BaAsF in Cmcm, -2% biaxial strain parallel to (001) / HSE06 / minimum optical phonon frequency ω_min at the Γ point (imaginary modes negative) 78.91 cm-1
Ir7Cu in Fm-3m / PET-OMat-S (machine-learned potential) / Voigt–Reuss–Hill shear modulus 152.2 GPa / modulus of elasticity (Hill average) 390.3 GPa / elastic stiffness c11 447.1 GPa / elastic stiffness c12 224.8 GPa / elastic stiffness c44 187.8 GPa / Poisson's ratio from the Hill-averaged bulk and shear moduli 0.282
silver aluminate (AgAlO2) in Pna21, -3.6% biaxial strain parallel to (001) / GGA-PBEsol / average volume per atom 12.1 Å3/atom; vs experimental value: unstrained AgAlO2 (Pna21): volume 12.73 Å³/atom (diffraction)
VTaRh6 in P4/mmm / optB86b-vdW / DOS near EF (about ±0.2 eV) 0.544 states/eV per atom